* CdCuMg4O6 in P2/m: PET-OMat-S (machine-learned potential) (remark: without LO-TO splitting) maximum zone-center phonon frequency (no LO-TO splitting) 593 cm⁻¹
* Cd3O5Si in P4/nmm, +1% equibiaxial strain in (001): DFT-PBEsol (remark: doubtful) hole effective mass (harmonic mean over directions) 1.149 m_0
* AuBrCuI in Pmm2: vdW-DF-cx theoretical direct band gap 0.183 eV
* body-centered cubic Ni: RPBE average volume per atom 11.3 A^3/atom [experiment: Ni (Fm-3m): volume = 10.94 Å³/atom (diffraction)]
* K6IrCrF12 in R-3m: PET-OMat-S+D3(BJ) (machine-learned potential) average volume per atom 17.5 A^3/atom
* Al8AsP3Sb4 in R3m, +2% uniaxial strain along [11-20]: DFT-PBEsol energy difference ΔE with respect to the unstrained lattice 2.719 meV/atom, σ (uniaxial, tension positive) 1.748 GPa
* InGaN2 in P3m1, +3% biaxial strain in the (0001) plane: MACE-MPA-0 (machine-learned potential) average volume per atom 14.5 A^3/atom
* CSi in P-6m2: DFT-PBE c33 516.5 GPa, c44 106.4 GPa
* TaSi in Cmmm: DFT (r2SCAN) average volume per atom 15.6 A^3/atom
* CoFePd in P3m1: DFT-PBEsol lattice parameter a 2.632 Å, lattice parameter c 6.174 Å, ρ 9.918 g/cc, avg. NN distance rNN 2.484 Å, smallest first-neighbour distance of iron 2.413 Å, d_max from Fe to its first coordination shell 2.632 Å
* BiO4P in Cmcm, +1.5% equibiaxial strain in (010): PET-OMat-S (machine-learned potential) energy difference ΔE with respect to the unstrained lattice 3.604 meV/atom, average in-plane stress (σxx + σyy)/2 (tensile > 0) 2.660 GPa
* N4Sn3 in I-43d: PBE+D3(BJ) average volume per atom 14.7 A^3/atom
* GeMgN2 in P3m1, -2% equibiaxial strain in (0001): MACE-MPA-0 (machine-learned potential) energy difference ΔE with respect to the unstrained lattice 8.922 meV/atom, average in-plane stress (σxx + σyy)/2 (tensile > 0) -5.877 GPa
* fcc Ti: RPBE average DOS within approximately ±0.2 eV of the Fermi level 1.773 states/eV per atom, average vF 3.236 10⁵ m/s, polycrystalline shear modulus in the Voigt-Reuss-Hill approximation 37.26 GPa, E_VRH 99.55 GPa, c11 126.3 GPa, c12 88.63 GPa [experiment: Ti (P63/mmc): shear modulus = 44 GPa, Young's modulus = 107 GPa (in tension)]
* Hf3Mo3N8Nb2 in Pm: DFT-PBEsol average DOS within approximately ±0.4 eV of the Fermi level 0.383 states/eV per atom
* AlCTa3 in Pm-3m: DFT (r2SCAN) average DOS within approximately ±0.2 eV of the Fermi level 1.274 states/eV per atom, c11 182.3 GPa, c12 239.4 GPa, c44 -15.66 GPa
* hcp Ag: DFT-PBE average DOS within approximately ±0.2 eV of the Fermi level 0.278 states/eV per atom, average vF 13.44 10⁵ m/s
* Pt2Se3Te in P-3m1, +2% biaxial strain in the (0001) plane: PBE+D3(BJ) average DOS within approximately ±0.4 eV of the Fermi level 0.318 states/eV per atom, energy difference ΔE with respect to the unstrained lattice 8.905 meV/atom, average in-plane stress (σxx + σyy)/2 (tensile > 0) 3.498 GPa
* Sb2Te3 in R-3m: DFT (LDA) c44 49.77 GPa, polycrystalline Poisson's ratio ν (Hill average) 0.258, polycrystalline longitudinal sound velocity 3.698 km/s, aggregate shear-wave velocity VS 2.113 km/s, Debye characteristic temperature from elastic data 222.6 K [experiment: longitudinal speed of sound = 2.95 km/s (polycrystal, 300 K, resonant ultrasound), transverse speed of sound = 1.75 km/s (polycrystal, 300 K, resonant ultrasound), Debye temperature = 160 K (approximate value)]
* ThCoSn4 in Cmcm: DFT-PBEsol (remark: doubtful: it relaxed to a cell whose proportions differ from the given one's by over 8%) formation energy from the elements -0.33 eV atom⁻¹
* Pb3STe2 in I4/mmm, -2.4% uniaxial strain along [001]: HSE06@PBE theoretical direct band gap 0.439 eV
* In3GaN4 in P-43m: DFT (r2SCAN) average volume per atom 14.5 A^3/atom
* NiV2 in Fm-3m: AM05 average volume per atom 13.9 A^3/atom
* ReSSe in P63mc, at 1 GPa: r2SCAN+D3(BJ) average DOS within approximately ±0.2 eV of the Fermi level 0.889 states/eV per atom
* CdCs2O6Se2 in R-3m: DFT-PBEsol static dielectric constant ε0 8.5
* BaS6SnTi2 in P4/mmm: PET-OMAD-S (machine-learned potential) formation energy from the elements -1.22 eV atom⁻¹
* AlGaSe3 in R32: SCAN theoretical band gap Eg 0.49 eV
* FeIrPt2 in Fm-3m: DFT (LDA) net spin moment 0.78 μB per atom
* cubic F6Rb2Si, under uniaxial strain of -0.5% in the [001] direction: DFT-PBE static dielectric constant ε0 5.8
* CTa in F-43m: DFT-PBEsol average volume per atom 13.8 A^3/atom [experiment: CTa (Fm-3m): volume = 11.04 Å³/atom (diffraction)]
* WZ AlAs, +3% equibiaxial strain in (0001): PBE0@PBE theoretical direct band gap 2.420 eV [experiment: unstrained AlAs (zincblende, F-43m): smallest direct gap = 3.02 eV (300 K, earlier measurement quoted from literature)]
* ZrTaN2 in R-3m, at 6 GPa: DFT (LDA) average DOS within approximately ±0.2 eV of the Fermi level 0.343 states/eV per atom, average vF 9.608 10⁵ m/s